beta-hafnium nitride bromide | r2SCAN+rVV10 | atomic volume 18.3 Å^3/atom [experiment: HfNBr (Pmmn): volume 21.12 Å³/atom (diffraction)]
α-gallium germanium telluride | r2SCAN+rVV10 | atomic volume 27.8 Å^3/atom
In₃Te₄ (space group R3̄m, No. 166) | r2SCAN+rVV10 | atomic volume 31.1 Å^3/atom
BiRhBa (space group Pnma, No. 62) | r2SCAN meta-GGA | atomic volume 27.1 Å^3/atom
Cd2Sn2Sb3P (space group C2) | r2SCANh | atomic volume 32.0 Å^3/atom
NiFe₂ (space group Cmcm, No. 63) | r2SCAN meta-GGA | atomic volume 11.6 Å^3/atom
MgHgTe2 (space group P-4m2) | r2SCAN+rVV10 | atomic volume 34.0 Å^3/atom
Ag₄Tl₅Te₄ (space group C2/m, No. 12) | r2SCAN+rVV10 | atomic volume 28.7 Å^3/atom
Fe₆ZrGe₆ (space group P6/mmm, No. 191) | r2SCAN meta-GGA | atomic volume 13.9 Å^3/atom [experiment: volume 13.59 Å³/atom (diffraction)]
OsNdNaH₆ (space group F4̄3m, No. 216), no spin | r2SCAN meta-GGA | atomic volume 10.4 Å^3/atom
SnTi₃O₈ (space group Cmmm, No. 65) | HSE06 hybrid DFT | atomic volume 10.7 Å^3/atom
In₄AgSr (space group Cmcm, No. 63) | r2SCAN+rVV10 | atomic volume 25.4 Å^3/atom
zirconium diselenide (space group Fd3̄m, No. 227) | r2SCAN meta-GGA | atomic volume 26.7 Å^3/atom
MnY₂Si₂ (space group C2/m, No. 12) | r2SCAN meta-GGA | atomic volume 20.2 Å^3/atom
AlZnAsS (space group Pca2₁, No. 29) | HSE06 hybrid DFT | atomic volume 21.4 Å^3/atom
tin tungstate (space group Pnna, No. 52) | r2SCAN meta-GGA | atomic volume 13.8 Å^3/atom [experiment: volume 13.65 Å³/atom (diffraction)]
lanthanum monogermanide (space group Pnma, No. 62) | r2SCAN meta-GGA | atomic volume 27.0 Å^3/atom [experiment: LaGe (Cmcm): volume 26.46 Å³/atom (diffraction)]
Pd₈As₂P (space group C2/m, No. 12) | r2SCAN meta-GGA | atomic volume 15.1 Å^3/atom
GaIn₇Sb₈ (space group F4̄3m, No. 216) | r2SCAN+rVV10 | atomic volume 33.9 Å^3/atom
FeCdCl₄ (space group P4̄2c, No. 112) | r2SCAN+U+rVV10 | atomic volume 26.9 Å^3/atom
titanium aluminum carbide 312 (space group P6₃/mmc, No. 194), no spin | r2SCAN meta-GGA | atomic volume 12.7 Å^3/atom
FeGa2(PO4)3 (space group C2) | r2SCAN+U | atomic volume 13.1 Å^3/atom
MoBi₆O₁₂ (space group R3̄, No. 148), no spin | r2SCAN meta-GGA | atomic volume 15.4 Å^3/atom
Sn₃PtCa₃ (space group C2/m, No. 12) | r2SCAN+rVV10 | atomic volume 26.5 Å^3/atom
wurtzite-derived Mg₂SbN₃ | r2SCAN meta-GGA | atomic volume 13.5 Å^3/atom
Cr₃Mg₂SbS₈ (space group R3̄m, No. 166) | r2SCAN meta-GGA | atomic volume 20.1 Å^3/atom
V7In (space group I4/mmm) | GGA-PBEsol | atomic volume 13.9 Å^3/atom
Ge₆SiO₈ (space group F4̄3m, No. 216) | r2SCAN+rVV10 | atomic volume 15.7 Å^3/atom
InLaSe₃ (space group Pnma, No. 62) | r2SCAN+rVV10 | atomic volume 24.9 Å^3/atom
Ga₅Ag₁₃ (space group Pm, No. 6) | r2SCAN+rVV10 | atomic volume 16.5 Å^3/atom
CoCeSi (space group P4/nmm, No. 129) | r2SCAN meta-GGA | atomic volume 18.6 Å^3/atom
Pd3Tl2Se2 (space group R-3m) | r2SCAN meta-GGA | atomic volume 21.3 Å^3/atom